1. HfS2 in No. 164, constrained to the HfSe2 lattice: PBE+D3(BJ) compression modulus 18 GPa; vs observed: unstrained HfS2 (P-3m1): bulk modulus = 31.9 GPa
2. wurtzite GaP: BLYP compression modulus 65 GPa; vs observed: GaP (F-43m): bulk modulus = 88.7 GPa
3. GaAlBi2 in No. 115: PBE compression modulus 37 GPa
4. InGa3S4 in No. 156: PET-OMat-S+D3(BJ) (machine-learned potential) compression modulus 33 GPa
5. SnGe3S4 in Cmmm: PET-OMat-S (machine-learned potential) compression modulus 66 GPa
6. Ti3Mo3C2O4 in No. 164: PBEsol compression modulus 270 GPa
7. Ge3Si2C in P3m1: GFN1-xTB (tight binding) compression modulus 91 GPa
8. WNbMo2 in No. 225: MACE-MPA-0 (machine-learned potential) compression modulus 317 GPa
9. ZnGeN2 in No. 160: PET-MAD-S 1.6+D3(BJ) (machine-learned potential) compression modulus 165 GPa
10. Cr3WMo2N6 in No. 8: SevenNet-l3i5 (machine-learned potential) compression modulus 267 GPa
11. TaVC2 in No. 123: PBE compression modulus 308 GPa
12. Au in Fm-3m: revPBE compression modulus 127 GPa; vs observed: bulk modulus = 172 GPa (298 K, adiabatic, polycrystalline average)